Comparing methods with experiment: lattice constant a

ZrPtGa (P-62c). Calculations give 7.154 Å with DFT (r2SCAN). Measurements give 7.145 Å (X-ray diffraction).

Y6WO12 (R-3). Calculations give 9.743 Å with hybrid DFT (HSE06), 9.811 Å with DFT (PBE) and 9.769 Å with DFT (r2SCAN). Experiment gives 9.751 Å (diffraction), 9.751 Å (diffraction) and 9.755 Å (powder X-ray diffraction).

Cs2KMoF6 (Fm-3m). Calculations give 9.281 Å with hybrid DFT (HSE06) and 9.198 Å with DFT (r2SCAN). Experiment gives 9.21 Å (elpasolite, powder diffraction).

cubic Li3Bi (Fm-3m). Calculations give 6.715 Å with DFT (PBE), 6.645 Å with DFT (PBEsol) and 6.682 Å with DFT (r2SCAN). Experiment gives 6.721 Å (cubic BiF3 type) and 6.722 Å (Fe3Si type).

keatite (SiO2). Calculations give 7.534 Å with DFT (PBEsol), 7.497 Å with hybrid DFT (HSE06) and 7.517 Å with DFT (r2SCAN). Measurements give 7.456 Å (keatite, tetragonal), 7.46 Å (keatite) and 7.464 Å (keatite).

KAuC2N2 (R-3). Calculations give 7.209 Å with DFT (r2SCAN) and 7.561 Å with DFT (PBE). Experiment gives 7.303 Å.

hexagonal SrAl2O4 (P63). Calculations give 8.898 Å with DFT (PBEsol). In the lab it is 8.926 Å (hexagonal, high-temperature polymorph).

Na2PdC2 (P-3m1). Calculations give 4.459 Å with DFT (PBEsol), 4.349 Å with DFT (LDA), 4.481 Å with hybrid DFT (HSE06) and 4.432 Å with DFT (r2SCAN). Measurements give 4.464 Å (powder diffraction).